Relaxed structures from a DFT study of K on Ge's site in GeO2 (P42/mnm)

They can include metastable forms and reference structures, such as a clean host or a free molecule. Learned potentials proposed many of the starting structures, and made any amorphous part.

A periodic cell (Ge31KO64, charge -3), relaxed in r2SCAN with forces of up to 0.35 eV/Å left:
96
Lattice="0 8.8233 -5.7402 8.8233 0 -5.7402 -8.8233 0 -5.7402" pbc="T T T"
O 0.917 7.91 -15.604
O -1.365 7.443 -14.342
Ge 0.018 8.805 -14.347
O 0.837 3.531 -12.925
O -0.857 5.268 -12.9
Ge -2.202 6.616 -12.917
Ge 2.208 6.606 -12.914
O 0.863 7.946 -12.879
O -3.542 7.963 -12.91
O 5.289 7.973 -12.923
O -1.352 3.047 -11.481
O 3.095 3.13 -11.478
Ge -0.003 4.382 -11.48
Ge 4.393 4.4 -11.48
O 1.356 5.731 -11.48
O 5.664 5.695 -11.481
O -3.074 5.76 -11.481
O -5.749 7.455 -11.48
O -1.349 7.458 -11.48
O 3.084 7.462 -11.48
Ge -4.433 8.814 -11.48
Ge -0.003 8.822 -11.479
Ge 4.443 8.816 -11.48
O -3.582 3.559 -10.066
O -0.858 5.267 -10.061
O 0.864 7.947 -10.08
Ge -2.223 2.232 -9.998
Ge 2.228 2.2 -10.049
O 0.836 3.531 -10.033
O 5.249 3.55 -10.045
O -5.289 5.28 -10.04
O 3.539 5.268 -10.033
Ge -2.203 6.615 -10.044
Ge 2.208 6.606 -10.046
Ge 6.595 6.56 -10.049
Ge -6.664 6.657 -10.026
O -3.541 7.963 -10.049
O 5.288 7.971 -10.037
O -0.942 1.099 -9.572
O 5.635 1.429 -8.651
O 7.358 3.217 -8.659
O 1.409 1.334 -8.581
O -3.18 1.421 -8.571
O -5.757 3.071 -8.616
O 3.068 3.071 -8.604
O -1.474 3.228 -8.558
Ge -4.425 4.407 -8.607
Ge -0.006 4.402 -8.61
Ge 4.398 4.408 -8.613
O -7.448 5.695 -8.581
O -3.083 5.741 -8.621
O 1.375 5.696 -8.639
O 5.741 5.742 -8.599
O -5.699 7.44 -8.577
O -1.362 7.436 -8.621
O 3.124 7.44 -8.642
Ge -4.408 8.82 -8.608
Ge 0.017 8.803 -8.612
Ge 4.415 8.82 -8.611
O 0.917 7.912 -7.354
O -5.258 0.838 -7.186
O 3.571 0.859 -7.153
Ge -6.594 2.202 -7.169
Ge -2.207 2.202 -7.172
Ge 2.21 2.199 -7.172
Ge 6.598 2.23 -7.222
O -3.579 3.546 -7.175
O 0.848 3.528 -7.171
O 5.242 3.561 -7.153
O -5.285 5.268 -7.187
O -0.84 5.255 -7.186
O 3.534 5.28 -7.179
Ge -2.228 6.561 -7.172
Ge 2.158 6.658 -7.193
O -0.859 0.855 -7.12
K 8.499 0.256 -5.737
O 1.367 1.336 -5.739
O 5.811 1.325 -5.738
O -7.274 1.416 -5.74
O -3.086 1.352 -5.74
O -1.364 3.084 -5.74
O 3.055 3.072 -5.739
Ge 0.003 4.428 -5.74
Ge 4.377 4.443 -5.739
O 1.359 5.744 -5.739
O -1.436 7.211 -5.741
O -0.86 0.855 -4.358
O -5.259 0.837 -4.295
O 3.569 0.858 -4.324
Ge -2.207 2.202 -4.308
Ge 2.208 2.198 -4.306
O 0.849 3.53 -4.309
O -0.842 5.253 -4.293
O 1.401 1.339 -2.895
Ge -0.005 4.402 -2.869
O -0.969 1.071 -1.904

A periodic cell (Ge31KO64, charge -1, atomic moments summing to 1.8 μB), relaxed in r2SCAN with forces of up to 0.25 eV/Å left:
96
Lattice="0 8.8233 -5.7402 8.8233 0 -5.7402 -8.8233 0 -5.7402" pbc="T T T"
O 0.885 7.949 -15.656
O -1.358 7.469 -14.361
Ge 0.079 8.762 -14.309
O 0.856 3.538 -12.921
O -0.868 5.252 -12.915
Ge -2.2 6.623 -12.919
Ge 2.225 6.592 -12.912
O 0.879 7.932 -12.864
O -3.545 7.957 -12.916
O 5.295 7.959 -12.916
O -1.376 3.06 -11.48
Ge 0.005 4.395 -11.482
Ge -4.479 4.494 -11.481
O 1.361 5.728 -11.482
O -3.073 5.764 -11.482
O 3.088 7.447 -11.482
O -5.769 7.468 -11.482
O -1.341 7.461 -11.482
Ge -4.442 8.798 -11.482
Ge 0.005 8.821 -11.482
Ge 4.423 8.781 -11.482
Ge 2.239 2.191 -10.062
O -3.603 3.591 -10.067
Ge 6.595 6.539 -10.052
Ge 2.224 6.592 -10.053
O 0.878 7.931 -10.1
Ge -2.321 2.289 -10.036
O 0.853 3.538 -10.044
O 5.28 3.539 -10.016
O -5.307 5.302 -10.036
O -0.866 5.255 -10.048
O 3.547 5.259 -10.044
Ge -2.199 6.625 -10.043
Ge -6.682 6.677 -10.036
O -3.545 7.956 -10.048
O 5.298 7.962 -10.045
O -0.841 1.227 -9.601
Ge 0.076 8.767 -8.658
O 1.41 1.331 -8.581
O -3.129 1.385 -8.603
O 5.7 1.377 -8.618
O -5.751 3.067 -8.613
O -1.376 3.088 -8.591
O 3.07 3.068 -8.611
O 7.446 3.09 -8.636
Ge -8.782 4.413 -8.604
Ge -4.447 4.427 -8.605
Ge 0.041 4.412 -8.619
Ge 4.376 4.427 -8.619
O -7.456 5.727 -8.591
O -3.075 5.742 -8.625
O 1.369 5.726 -8.632
O 5.746 5.741 -8.597
O -5.722 7.451 -8.582
O -1.361 7.475 -8.6
O 3.102 7.45 -8.642
Ge -4.411 8.803 -8.605
Ge 4.412 8.805 -8.618
O 0.886 7.949 -7.314
O -5.243 0.842 -7.192
O -0.849 0.837 -7.153
O 3.591 0.864 -7.154
Ge -6.584 2.19 -7.163
Ge -2.222 2.172 -7.159
Ge 2.222 2.201 -7.171
Ge 6.503 2.288 -7.187
O -3.541 3.542 -7.207
O 0.864 3.532 -7.174
O 5.221 3.59 -7.156
O -0.874 5.194 -7.209
O -5.276 5.26 -7.179
O 3.517 5.301 -7.188
Ge -2.228 6.54 -7.167
Ge 2.143 6.677 -7.187
K 8.412 0.273 -5.746
O -3.081 1.323 -5.742
O 1.37 1.337 -5.743
O 5.835 1.294 -5.742
O -7.311 1.408 -5.742
O -1.351 3.043 -5.742
O -5.696 3.106 -5.742
O 3.068 3.081 -5.742
Ge -4.406 4.374 -5.742
Ge 0.003 4.41 -5.741
O -3.15 5.674 -5.74
O 1.327 5.763 -5.742
O -1.397 7.175 -5.739
O -5.241 0.843 -4.29
O -0.849 0.837 -4.334
O 3.592 0.864 -4.332
Ge -2.222 2.171 -4.324
Ge 2.224 2.201 -4.313
O 0.865 3.532 -4.309
O -0.874 5.193 -4.274
O 1.416 1.328 -2.906
O -0.823 1.254 -1.882

A periodic cell (Ge31KO64, charge +1, atomic moments summing to 1.8 μB), relaxed in r2SCAN with forces of up to 0.33 eV/Å left:
96
Lattice="0 8.8233 -5.7402 8.8233 0 -5.7402 -8.8233 0 -5.7402" pbc="T T T"
O 1.06 8.352 -15.822
O 1.3 5.859 -14.409
O -1.281 7.475 -14.421
O 0.886 3.504 -12.925
O -0.837 5.245 -12.935
Ge -2.165 6.639 -12.941
Ge 2.199 6.617 -12.93
O -3.519 7.984 -12.931
O 0.87 7.968 -12.914
O 5.329 7.954 -12.895
O -1.376 3.069 -11.488
Ge 0.004 4.386 -11.481
Ge -4.44 4.511 -11.506
O 1.335 5.737 -11.504
O 5.631 5.668 -11.496
O -3.044 5.776 -11.503
O 3.087 7.435 -11.499
O -5.717 7.467 -11.502
O -1.31 7.45 -11.493
Ge -4.397 8.801 -11.464
Ge 4.417 8.785 -11.482
O 1.456 0.684 -10.893
O 0.857 3.466 -10.061
O -3.579 3.63 -10.071
O 3.483 5.199 -10.072
Ge 6.573 6.516 -10.075
Ge -6.559 6.645 -10.079
Ge -2.17 6.617 -10.051
Ge 2.206 6.597 -10.071
O 0.886 7.945 -10.095
O 5.323 7.974 -10.06
Ge -2.349 2.299 -10.035
O 5.214 3.508 -10.041
O -0.847 5.234 -10.043
O -5.279 5.298 -10.047
O -3.517 7.941 -10.041
Ge 2.23 2.1 -9.928
O -0.846 1.301 -9.607
O -5.708 3.088 -8.683
O 7.438 3.132 -8.662
O 3.112 7.433 -8.659
Ge 0.054 8.772 -8.651
O -3.166 1.401 -8.595
O 5.748 1.373 -8.605
O -1.388 3.096 -8.577
O 3.071 3.064 -8.581
Ge -8.781 4.419 -8.627
Ge 0.069 4.39 -8.621
Ge 4.361 4.437 -8.624
Ge -4.415 4.45 -8.608
O -3.077 5.746 -8.622
O 1.356 5.738 -8.641
O 5.744 5.763 -8.606
O -5.717 7.457 -8.602
O -1.35 7.467 -8.592
Ge -4.352 8.799 -8.583
Ge 4.409 8.795 -8.625
Ge 0.001 0.063 -8.537
O 1.376 1.361 -8.455
Ge -6.512 2.24 -7.311
O 0.885 8.008 -7.276
O -5.313 0.817 -7.162
O 3.599 0.853 -7.154
Ge -2.239 2.177 -7.155
Ge 6.518 2.318 -7.201
O -3.616 3.506 -7.179
O 5.23 3.613 -7.181
O -5.362 5.189 -7.184
O -0.879 5.167 -7.227
O 3.505 5.307 -7.191
Ge -2.217 6.513 -7.169
Ge 2.129 6.702 -7.206
O -0.893 0.846 -7.111
Ge 2.252 2.225 -7.122
O 0.895 3.565 -7.149
K 8.119 0.289 -5.808
O 5.795 1.343 -5.752
Ge 0.011 0 -5.736
O -3.089 1.331 -5.74
O 1.371 1.344 -5.733
O -5.88 2.896 -5.73
O -1.369 3.051 -5.743
O 3.109 3.089 -5.731
Ge -4.459 4.35 -5.741
Ge -0.007 4.42 -5.746
O 1.306 5.837 -5.727
O -1.329 7.079 -5.736
O -0.849 0.838 -4.334
O 3.584 0.852 -4.33
Ge -2.215 2.175 -4.325
Ge 2.232 2.203 -4.346
O 0.893 3.561 -4.316
O -0.897 5.173 -4.282
O -5.148 0.87 -4.244
O 1.44 1.335 -2.92
O -0.746 1.349 -1.91

A periodic cell (Ge31KO64, charge +3, atomic moments summing to 1.8 μB), relaxed in r2SCAN with forces of up to 0.12 eV/Å left:
96
Lattice="0 8.8233 -5.7402 8.8233 0 -5.7402 -8.8233 0 -5.7402" pbc="T T T"
O 1.054 8.243 -15.814
O 1.328 5.858 -14.405
O -1.285 7.431 -14.373
Ge 4.424 8.79 -14.319
O 0.86 7.989 -12.952
O 0.912 3.519 -12.918
O -0.859 5.2 -12.944
Ge -2.184 6.611 -12.926
Ge 2.195 6.625 -12.931
O -3.532 7.97 -12.929
O 5.309 7.966 -12.895
O 2.937 2.9 -11.451
Ge -0.027 4.383 -11.48
Ge -4.424 4.484 -11.469
O 1.331 5.719 -11.52
O 5.694 5.706 -11.475
O -3.054 5.777 -11.478
O -5.696 7.422 -11.508
O -1.32 7.442 -11.494
O 3.083 7.415 -11.504
Ge -4.401 8.777 -11.483
Ge 0.001 8.811 -11.52
Ge 4.387 8.76 -11.462
O -1.415 3.064 -11.442
O 0.919 7.913 -10.17
O 0.81 3.45 -10.058
O -3.551 3.592 -10.05
O 3.495 5.189 -10.08
Ge -6.521 6.576 -10.091
Ge 2.209 6.552 -10.085
Ge -2.246 2.255 -9.95
O 5.244 3.522 -10.03
O -5.251 5.271 -10.025
O -0.843 5.265 -10.034
Ge -2.174 6.631 -10.037
Ge 6.607 6.572 -10.049
O -3.524 7.974 -10.029
O 5.284 7.95 -10.037
Ge 2.217 2.213 -9.897
O -0.946 1.017 -9.768
Ge 0.146 8.704 -8.763
O -5.691 3.08 -8.686
O 3.105 7.409 -8.665
Ge -0.083 0.082 -8.56
O -3.177 1.405 -8.555
O 5.681 1.392 -8.597
O 3.085 3.08 -8.554
Ge -4.36 4.442 -8.597
Ge 0 4.394 -8.596
Ge -8.707 4.469 -8.621
Ge 4.377 4.459 -8.63
O 1.356 5.702 -8.649
O -3.041 5.777 -8.593
O 5.745 5.758 -8.612
O -5.737 7.465 -8.624
O -1.329 7.53 -8.57
Ge 4.404 8.796 -8.614
O 1.347 1.375 -8.501
O -1.418 3.156 -8.529
Ge -6.477 2.274 -7.309
O 0.94 7.975 -7.341
O -5.345 0.803 -7.156
O 5.248 3.655 -7.182
O -5.328 5.207 -7.186
O -0.856 5.251 -7.164
O 3.525 5.284 -7.178
Ge 2.174 6.626 -7.217
O 3.573 0.847 -7.145
O -0.91 0.861 -7.114
Ge -2.231 2.205 -7.149
Ge 2.219 2.214 -7.121
Ge 6.314 2.266 -7.062
O -3.616 3.514 -7.149
O 0.87 3.564 -7.147
Ge -2.195 6.582 -7.132
K 8.322 0.526 -6.142
O -3.119 1.325 -5.747
O 5.762 1.289 -5.671
O 1.347 1.351 -5.726
O -1.368 3.036 -5.718
O 3.115 3.069 -5.737
Ge -4.409 4.401 -5.74
Ge -0.007 4.402 -5.726
O 1.319 5.816 -5.733
O -1.347 7.303 -5.702
O -7.241 0.429 -5.065
O -0.847 0.793 -4.33
O 3.541 0.825 -4.31
O -5.238 0.865 -4.273
Ge -2.261 2.125 -4.348
Ge 2.235 2.198 -4.341
O 0.933 3.583 -4.312
O -0.896 5.17 -4.268
O -1.242 3 -2.982
O 1.388 1.34 -2.885
O -0.892 1.881 -2.114

A periodic cell (Ge31KO64, charge -2, atomic moments summing to 0.9 μB), relaxed in r2SCAN with forces of up to 0.24 eV/Å left:
96
Lattice="0 8.8233 -5.7402 8.8233 0 -5.7402 -8.8233 0 -5.7402" pbc="T T T"
O 0.888 7.937 -15.671
O -1.315 7.396 -14.319
Ge 0.046 8.77 -14.338
O 0.861 3.523 -12.916
O -0.867 5.225 -12.893
Ge -2.198 6.602 -12.915
Ge 2.224 6.604 -12.913
O -3.523 7.966 -12.914
O 0.889 7.95 -12.877
O 5.291 7.975 -12.925
K -0.328 0.467 -11.495
O -1.311 2.982 -11.482
O 3.138 3.151 -11.479
Ge 0.024 4.382 -11.48
O 1.364 5.734 -11.481
O 5.714 5.723 -11.48
O -3.078 5.762 -11.482
O -1.33 7.443 -11.481
O -5.741 7.466 -11.481
O 3.095 7.46 -11.482
Ge -4.417 8.813 -11.48
Ge 0 8.817 -11.484
Ge 4.433 8.817 -11.48
Ge 2.278 2.218 -10.051
O -3.567 3.593 -10.068
O -0.867 5.224 -10.07
Ge 2.227 6.604 -10.05
Ge 6.64 6.596 -10.056
O 0.892 7.95 -10.091
Ge -2.266 2.255 -10.004
O 0.86 3.522 -10.043
O 5.287 3.567 -10.034
O -5.293 5.293 -10.034
O 3.56 5.278 -10.039
Ge -2.199 6.597 -10.049
Ge -6.675 6.677 -10.035
O -3.523 7.965 -10.045
O 5.291 7.978 -10.037
O -1.162 0.864 -9.585
O 5.641 1.442 -8.654
O -3.19 1.445 -8.567
O 1.369 1.357 -8.611
O -5.741 3.071 -8.621
O -1.394 3.136 -8.586
O 3.085 3.075 -8.598
O 7.439 3.123 -8.629
Ge -8.81 4.403 -8.606
Ge -4.414 4.431 -8.606
Ge 0.012 4.403 -8.614
Ge 4.408 4.435 -8.616
O -7.456 5.718 -8.582
O 1.369 5.717 -8.642
O -3.068 5.752 -8.612
O 5.755 5.754 -8.609
O -1.311 7.388 -8.647
O -5.718 7.454 -8.588
O 3.108 7.453 -8.634
Ge -4.405 8.804 -8.608
Ge 0.049 8.761 -8.633
Ge 4.421 8.809 -8.612
O 0.89 7.935 -7.298
O -5.229 0.845 -7.194
O 3.561 0.856 -7.165
Ge -6.544 2.218 -7.165
Ge -2.194 2.203 -7.167
Ge 2.206 2.196 -7.178
Ge 6.549 2.266 -7.209
O 0.866 3.538 -7.174
O -3.539 3.567 -7.184
O 5.253 3.595 -7.154
O -0.842 5.239 -7.186
O -5.265 5.278 -7.184
O 3.531 5.293 -7.185
Ge -2.184 6.594 -7.166
Ge 2.152 6.676 -7.188
O -0.848 0.849 -7.138
O 1.361 1.342 -5.74
O -7.181 1.391 -5.737
O -3.066 1.352 -5.74
O 5.767 1.359 -5.739
O -1.337 3.072 -5.742
O 3.064 3.067 -5.739
Ge -4.382 4.422 -5.741
Ge 0.017 4.427 -5.741
Ge 4.352 4.462 -5.738
O 1.365 5.749 -5.741
O -1.392 7.304 -5.741
O -5.223 0.848 -4.285
O -0.847 0.848 -4.342
O 3.555 0.853 -4.315
Ge -2.191 2.205 -4.318
Ge 2.203 2.194 -4.301
O 0.866 3.538 -4.306
O -0.845 5.236 -4.293
O 1.356 1.36 -2.864
O -1.207 0.831 -1.906

A periodic cell (Ge31KO64, atomic moments summing to 0.9 μB), relaxed in r2SCAN with forces of up to 0.24 eV/Å left:
96
Lattice="0 8.8233 -5.7402 8.8233 0 -5.7402 -8.8233 0 -5.7402" pbc="T T T"
O 1.064 8.316 -15.846
O 1.305 5.862 -14.414
O -1.294 7.439 -14.392
O 0.89 3.505 -12.932
O -0.832 5.245 -12.924
Ge -2.17 6.629 -12.929
Ge 2.197 6.631 -12.934
O -3.517 7.986 -12.924
O 0.855 7.973 -12.935
O 5.342 7.966 -12.888
O -1.36 3.075 -11.487
Ge 0.008 4.386 -11.476
Ge 4.345 4.36 -11.481
Ge -4.428 4.486 -11.49
O 1.34 5.737 -11.509
O 5.622 5.678 -11.487
O -3.044 5.774 -11.492
O 3.089 7.446 -11.501
O -5.693 7.456 -11.511
O -1.316 7.456 -11.488
Ge -4.39 8.812 -11.462
Ge 4.437 8.806 -11.477
O 1.457 0.676 -10.919
O 0.834 3.454 -10.05
O -3.565 3.598 -10.072
O 3.479 5.199 -10.068
Ge 6.565 6.516 -10.051
Ge 2.204 6.596 -10.072
Ge -6.551 6.663 -10.083
O 0.886 7.942 -10.112
O 5.321 7.974 -10.052
Ge -2.249 2.271 -9.983
O 5.2 3.51 -10.044
O -5.269 5.295 -10.042
O -0.835 5.26 -10.049
Ge -2.166 6.619 -10.042
O -3.508 7.95 -10.036
Ge 2.204 2.085 -9.928
O -0.901 1.145 -9.666
O -5.709 3.088 -8.685
O 7.409 3.163 -8.664
O 3.122 7.43 -8.663
Ge 0.07 8.773 -8.667
Ge -0.055 0.081 -8.574
O -3.175 1.412 -8.571
O 5.762 1.373 -8.602
O 3.058 3.057 -8.586
Ge -8.786 4.423 -8.626
Ge -4.392 4.436 -8.613
Ge 0.014 4.373 -8.608
Ge 4.356 4.422 -8.62
O 1.358 5.716 -8.649
O -3.066 5.753 -8.61
O 5.729 5.751 -8.595
O -5.704 7.463 -8.6
O -1.35 7.484 -8.585
Ge -4.347 8.808 -8.581
Ge 4.419 8.806 -8.619
O 1.376 1.34 -8.462
O -1.48 3.219 -8.542
Ge -6.509 2.24 -7.317
O 0.907 7.982 -7.311
O -5.314 0.819 -7.157
O 3.603 0.857 -7.153
Ge -2.224 2.215 -7.165
Ge 6.53 2.323 -7.191
O -3.648 3.509 -7.156
O 5.225 3.601 -7.177
O -5.362 5.2 -7.195
O -0.837 5.228 -7.201
O 3.51 5.287 -7.183
Ge -2.207 6.517 -7.15
Ge 2.14 6.679 -7.215
O -0.898 0.864 -7.108
Ge 2.239 2.219 -7.131
O 0.877 3.555 -7.147
K 8.107 0.255 -5.904
Ge 0.009 0.004 -5.754
O -3.085 1.346 -5.743
O 1.374 1.341 -5.733
O 5.801 1.361 -5.744
O -5.899 2.898 -5.726
O -1.368 3.075 -5.737
O 3.096 3.086 -5.738
Ge -0.002 4.436 -5.737
O 1.329 5.825 -5.723
O -1.328 7.059 -5.701
O -0.844 0.849 -4.343
O 3.586 0.852 -4.329
Ge -2.214 2.187 -4.329
Ge 2.241 2.205 -4.349
O 0.888 3.552 -4.309
O -0.893 5.175 -4.274
O -5.153 0.867 -4.243
O 1.459 1.321 -2.926
O -0.724 1.374 -1.942

A periodic cell (Ge31KO64, charge +2, atomic moments summing to 0.9 μB), relaxed in r2SCAN with forces of up to 0.21 eV/Å left:
96
Lattice="0 8.8233 -5.7402 8.8233 0 -5.7402 -8.8233 0 -5.7402" pbc="T T T"
O 1.064 8.255 -15.81
O 1.329 5.86 -14.408
O -1.287 7.429 -14.367
Ge 4.427 8.79 -14.315
O 0.855 7.99 -12.954
O 0.914 3.525 -12.921
O -0.858 5.202 -12.944
Ge -2.185 6.613 -12.927
Ge 2.193 6.627 -12.931
O -3.534 7.967 -12.927
O 5.308 7.966 -12.897
O 2.925 2.889 -11.451
Ge -0.029 4.382 -11.479
Ge -4.423 4.482 -11.468
O 1.331 5.718 -11.522
O 5.689 5.703 -11.475
O -3.053 5.776 -11.477
O -5.696 7.427 -11.505
O -1.322 7.444 -11.493
O 3.086 7.41 -11.507
Ge -4.4 8.777 -11.483
Ge 0 8.814 -11.52
Ge 4.39 8.761 -11.462
O -1.417 3.071 -11.442
O 0.925 7.909 -10.178
O 0.804 3.447 -10.056
O -3.548 3.586 -10.052
O 3.491 5.18 -10.085
Ge 2.215 6.548 -10.083
Ge -6.514 6.574 -10.094
Ge 6.606 6.582 -10.053
O 5.24 3.517 -10.027
O -5.245 5.272 -10.022
O -0.842 5.266 -10.036
Ge -2.173 6.631 -10.032
O -3.528 7.97 -10.028
O 5.281 7.958 -10.037
Ge -2.227 2.243 -9.942
Ge 2.207 2.207 -9.897
O -0.93 1.014 -9.787
Ge 0.164 8.683 -8.758
O -5.69 3.08 -8.686
O 1.359 5.696 -8.655
O 3.117 7.395 -8.67
Ge -0.097 0.091 -8.566
O -3.175 1.4 -8.552
O 5.684 1.392 -8.595
O 3.081 3.08 -8.558
Ge -4.35 4.436 -8.596
Ge -0.008 4.391 -8.591
Ge -8.708 4.47 -8.624
Ge 4.372 4.464 -8.629
O -3.037 5.773 -8.588
O 5.742 5.76 -8.613
O -5.74 7.467 -8.626
O -1.33 7.525 -8.578
Ge 4.402 8.791 -8.618
O 1.352 1.373 -8.495
O -1.436 3.169 -8.524
Ge -6.48 2.268 -7.312
O 0.941 7.979 -7.337
O -5.345 0.799 -7.159
Ge -2.234 2.211 -7.151
O 5.246 3.655 -7.185
O -5.331 5.206 -7.191
O -0.839 5.256 -7.165
O 3.523 5.285 -7.174
Ge 2.159 6.643 -7.223
O 3.572 0.847 -7.146
O -0.913 0.866 -7.113
Ge 2.218 2.219 -7.12
Ge 6.316 2.272 -7.057
O -3.627 3.506 -7.143
O 0.87 3.562 -7.144
Ge -2.176 6.58 -7.123
K 8.304 0.504 -6.154
O -3.117 1.322 -5.743
O 5.76 1.295 -5.673
O 1.346 1.353 -5.727
O -1.372 3.038 -5.717
O 3.116 3.07 -5.736
Ge -4.405 4.404 -5.74
Ge -0.006 4.411 -5.726
O 1.324 5.819 -5.726
O -1.351 7.292 -5.694
O -7.246 0.449 -5.065
O -0.839 0.791 -4.323
O 3.536 0.824 -4.312
O -5.236 0.866 -4.27
Ge -2.256 2.126 -4.347
Ge 2.235 2.198 -4.343
O 0.936 3.585 -4.313
O -0.898 5.165 -4.263
O -1.244 3.007 -2.983
O 1.387 1.349 -2.891
O -0.893 1.893 -2.11

A periodic cell (Ge31KO64, charge -3), relaxed in r2SCAN with forces of up to 0.15 eV/Å left:
96
Lattice="0 8.8233 -5.7402 8.8233 0 -5.7402 -8.8233 0 -5.7402" pbc="T T T"
O 0.889 7.719 -15.34
Ge 0.002 4.437 -14.352
O -1.426 7.512 -14.32
O 0.83 3.574 -12.929
O -0.852 5.31 -12.911
Ge -2.217 6.639 -12.914
Ge 2.203 6.636 -12.915
O -3.591 7.969 -12.895
O 0.847 7.977 -12.865
O 5.244 7.988 -12.927
O 1.461 1.62 -11.482
O -1.361 3.092 -11.481
O 3.151 3.171 -11.482
Ge -4.392 4.402 -11.482
Ge -0.009 4.411 -11.482
Ge 4.431 4.446 -11.482
O 1.368 5.748 -11.482
O -3.059 5.76 -11.482
O 7.281 7.429 -11.482
O -5.848 7.537 -11.482
O -1.382 7.506 -11.481
O 3.073 7.494 -11.482
K -8.529 8.635 -11.48
O -5.245 5.294 -10.067
O -0.852 5.311 -10.053
Ge 6.596 6.638 -10.051
O -3.591 7.97 -10.069
O 0.846 7.977 -10.098
Ge -2.165 2.181 -10.028
Ge 2.235 2.289 -10.048
O -3.548 3.556 -10.046
O 0.832 3.576 -10.035
O 5.275 3.565 -10.032
O 3.584 5.307 -10.04
Ge -6.617 6.613 -10.001
Ge -2.217 6.639 -10.049
Ge 2.202 6.636 -10.049
O 5.245 7.99 -10.036
O -0.912 0.94 -9.855
O 1.469 5.61 -8.665
Ge -4.42 0.02 -8.609
Ge -0.023 0.033 -8.607
Ge 4.405 0.019 -8.614
O -3.123 1.393 -8.58
O 1.378 1.382 -8.608
O 5.703 1.391 -8.643
O -5.751 3.11 -8.626
O 3.073 3.109 -8.599
O -1.389 3.152 -8.584
O 7.433 3.154 -8.641
Ge -4.399 4.435 -8.611
Ge 0.001 4.436 -8.612
Ge 4.423 4.435 -8.613
O -7.353 5.609 -8.559
O -3.067 5.762 -8.618
O 5.757 5.762 -8.606
O -5.676 7.444 -8.577
O 3.146 7.445 -8.647
O -1.428 7.514 -8.642
O 0.886 7.719 -7.622
O -5.279 0.884 -7.184
O 3.554 0.89 -7.17
Ge -2.212 2.232 -7.176
Ge 2.199 2.22 -7.178
Ge 6.659 2.185 -7.196
Ge -6.589 2.289 -7.177
O -3.547 3.566 -7.192
O 0.849 3.561 -7.164
O 5.276 3.555 -7.178
O -5.239 5.308 -7.184
O -0.836 5.311 -7.189
O 3.578 5.294 -7.157
Ge -2.228 6.638 -7.173
Ge 2.205 6.614 -7.222
O -0.857 0.896 -7.14
Ge -4.454 0.026 -5.742
Ge -0.001 0.013 -5.741
Ge 4.431 0.025 -5.742
O -3.079 1.37 -5.741
O 1.356 1.371 -5.742
O 5.763 1.367 -5.742
O -1.365 3.113 -5.742
O 3.062 3.089 -5.743
Ge -0.002 4.453 -5.743
O -3.09 5.704 -5.742
O 1.35 5.779 -5.742
O -5.279 0.883 -4.299
O -0.856 0.898 -4.342
O 3.554 0.89 -4.314
Ge -2.212 2.232 -4.308
Ge 2.2 2.22 -4.307
O 0.848 3.561 -4.319
O -0.836 5.311 -4.295
Ge -0.023 0.035 -2.874
O 1.381 1.381 -2.876
O -0.907 0.947 -1.627

A periodic cell (Ge31KO64, charge -3), relaxed in r2SCAN with forces of up to 0.27 eV/Å left:
96
Lattice="0 8.8233 -5.7402 8.8233 0 -5.7402 -8.8233 0 -5.7402" pbc="T T T"
O 0.967 7.84 -15.447
O -1.379 7.453 -14.334
O 0.842 3.552 -12.928
O -0.857 5.277 -12.906
Ge -2.205 6.621 -12.916
Ge 2.209 6.614 -12.916
O -3.553 7.966 -12.905
O 0.862 7.96 -12.872
O 5.268 7.979 -12.93
O 1.522 1.53 -11.483
O -1.352 3.056 -11.482
Ge -0.003 4.387 -11.482
O 1.359 5.737 -11.483
O -3.066 5.757 -11.483
O 7.29 7.314 -11.482
O -5.777 7.478 -11.483
O -1.357 7.473 -11.482
O 3.084 7.466 -11.483
K -8.792 8.799 -11.481
O -3.555 3.554 -10.057
O -5.266 5.27 -10.059
O -0.857 5.277 -10.059
O -3.554 7.966 -10.06
O 0.862 7.96 -10.093
Ge -2.196 2.196 -10.016
Ge 2.239 2.243 -10.047
O 0.841 3.551 -10.036
O 5.268 3.554 -10.038
O 3.557 5.272 -10.038
Ge -6.624 6.622 -10.013
Ge -2.206 6.621 -10.049
Ge 2.21 6.614 -10.049
Ge 6.583 6.586 -10.048
O 5.267 7.979 -10.035
O -0.965 0.97 -9.733
O 1.418 5.652 -8.653
O 3.163 7.412 -8.65
Ge -0.003 0.002 -8.601
O -3.162 1.41 -8.575
O 1.374 1.374 -8.596
O 5.662 1.41 -8.65
O -5.746 3.08 -8.626
O 3.077 3.08 -8.599
O -1.412 3.164 -8.575
O 7.412 3.163 -8.65
Ge -4.411 4.413 -8.611
Ge -0.001 4.413 -8.613
Ge 4.412 4.412 -8.613
O -7.407 5.652 -8.573
O -3.077 5.745 -8.624
O 5.746 5.745 -8.6
O -5.66 7.412 -8.575
O -1.38 7.453 -8.632
O 0.965 7.838 -7.518
O -5.273 0.847 -7.189
O 3.549 0.859 -7.165
Ge -6.584 2.244 -7.178
Ge -2.212 2.212 -7.177
Ge 2.202 2.204 -7.177
Ge 6.627 2.196 -7.208
O 0.855 3.549 -7.165
O -3.556 3.554 -7.187
O 5.268 3.554 -7.168
O -5.267 5.271 -7.186
O -0.843 5.277 -7.189
O 3.558 5.269 -7.166
Ge -2.239 6.587 -7.177
Ge 2.199 6.622 -7.211
O -0.865 0.866 -7.134
Ge -4.44 0 -5.743
Ge -0.001 0.001 -5.742
Ge 4.437 0.002 -5.742
O -3.087 1.36 -5.743
O 1.353 1.355 -5.742
O 5.769 1.35 -5.742
O -5.687 3.14 -5.742
O -1.361 3.088 -5.743
O 3.064 3.067 -5.743
Ge -4.411 4.414 -5.742
Ge 0 4.439 -5.742
Ge 4.413 4.409 -5.742
O -3.133 5.684 -5.742
O 1.351 5.769 -5.742
O -0.865 0.867 -4.351
O -5.273 0.847 -4.296
O 3.548 0.859 -4.319
Ge -2.212 2.212 -4.309
Ge 2.202 2.204 -4.308
O 0.854 3.549 -4.32
O -0.844 5.276 -4.296
Ge -4.413 0.001 -2.872
Ge -0.002 0.002 -2.884
Ge 4.41 0.001 -2.872
O 1.374 1.374 -2.889
Ge -0.001 4.413 -2.872
O -0.967 0.967 -1.751
